Simulation summary

According to r2SCAN shifted to the HSE06 gap, TbB3O6 (C2/c) has a refractive index at 589 nm (at 16° from c) of 1.71, a refractive index at 589 nm (at 52° from a) of 1.76 and a refractive index at 589 nm (along b) of 1.78.
Experiment gives CdSe0.25S0.75 (alloy, P63mc) a refractive index of 2.32 (film, transmission). At the r2SCAN+rVV10 shifted to the HSE06 gap level, ordered CdSe₀.₂₅S₀.₇₅ (R3m) shows a refractive index at 589 nm (across c) of 2.54 and a refractive index at 589 nm (along c) of 2.62.
At the r2SCAN+rVV10 shifted to the HSE06 gap level, C₁₅H₁₅BF₄N₂ (P2₁) shows a refractive index at 589 nm (along b) of 1.71, a refractive index at 589 nm (at 20° from c) of 1.87 and a refractive index at 589 nm (at 34° from a) of 2.02.
According to r2SCAN+rVV10 shifted to the HSE06 gap, PdCuBr₆ (C2/m) has a refractive index at 589 nm (at 38° from a) of 2.84, a refractive index at 589 nm (along b) of 3.39 and a refractive index at 589 nm (at 50° from c) of 4.98.
According to r2SCAN+rVV10 shifted to the HSE06 gap, SnSr₄I₄ (C2/m) has a refractive index at 589 nm (along b) of 2.58, a refractive index at 589 nm (at 7° from c) of 2.82 and a refractive index at 589 nm (nearly perpendicular to the bc plane) of 3.10.
According to r2SCAN shifted to the HSE06 gap, Sb2P5O16 (Pc) has a refractive index at 589 nm (at 47° from c) of 1.68, a refractive index at 589 nm (at 26° from a) of 1.80 and a refractive index at 589 nm (along b) of 2.04.
According to r2SCAN shifted to the HSE06 gap, BeMgB₁₄ (Imma) has a refractive index at 589 nm (along a) of 3.23, a refractive index at 589 nm (along b) of 3.15 and a refractive index at 589 nm (along c) of 3.16.
According to r2SCAN shifted to the HSE06 gap, LiPbC₂O₆ (R3̄) has a refractive index at 589 nm (across c) of 2.76 and a refractive index at 589 nm (along c) of 2.26.